hexagonal Al₂SeS (space group P6̄m2) (ε_biax = +2.4% in the (0001) plane, all other strains zero) was studied in revPBE+D3(BJ), where its calculated band gap Eg equals 1.17 eV.

Within GGA-PBE, a sheet of Sb4Se3Te3 is found to have an a-axis length of 4.186 angstrom, a b-axis lattice constant of 7.216 angstrom, a mean distance to the closest neighbouring atom of 2.895 angstrom, an out-of-plane distance between the outermost atoms of 7.600 angstrom, a d_min(Te–first shell) of 2.996 angstrom and a first-shell Te bond distance (max.) of 3.148 angstrom.

Within GGA-PBEsol, orthorhombic Pb₃Ge₅ (space group Pmm2) is found to have a calculated band gap Eg of 0.00 eV.

Within SevenNet-0 (machine-learned potential), tetragonal AlSi₂TaO₈ (space group I4̄m2) is found to have a mean atomic volume of 10.0 A^3/atom.

Within r²SCAN, tetragonal TiTa₂Nb₂Ru₅ (space group P4/mmm) ((001) biaxial strain, ε = +3%) is found to have a mean atomic volume of 15.8 A^3/atom.

Within MACE-MPA-0 (machine-learned potential), SrPbTi2O6 (space group I4mm) is found to have a formation energy from the elements of -2.88 eV/atom.

Within PW91, Y3In4N7 (space group C2/m) (remark: doubtful: it includes the strain energy of another functional's geometry) is found to have a formation energy from the elements of -0.59 eV/atom.

orthorhombic TiWO₅ (space group Pmn2₁) was studied in PET-OMAD-S (machine-learned potential), where its wavenumber of the lowest-lying optical phonon at the Brillouin zone centre (negative if imaginary) equals 25.80 cm-1.

Within GGA-PBEsol, monoclinic AgCu₂Al₃O₆ (space group C2/m) ((001) biaxial strain, ε = -1.5%) is found to have an electron band mass of 0.63 m_0.

Within PET-OMat-S (machine-learned potential), Ga2AlSb3 (space group Imm2) is found to have a mean atomic volume of 30.1 A^3/atom.

An atomically thin sheet of ZnSn₃O₄ was studied in PBEsol+U, where its electron band mass equals 0.72 m_0.

rutile titanium dioxide was studied in SevenNet-0 (machine-learned potential), where its formation energy from the elements equals -3.06 eV/atom. In experiments on it, the formation enthalpy is -943.9 kJ/mol (298 K, CODATA review of thermochemical data).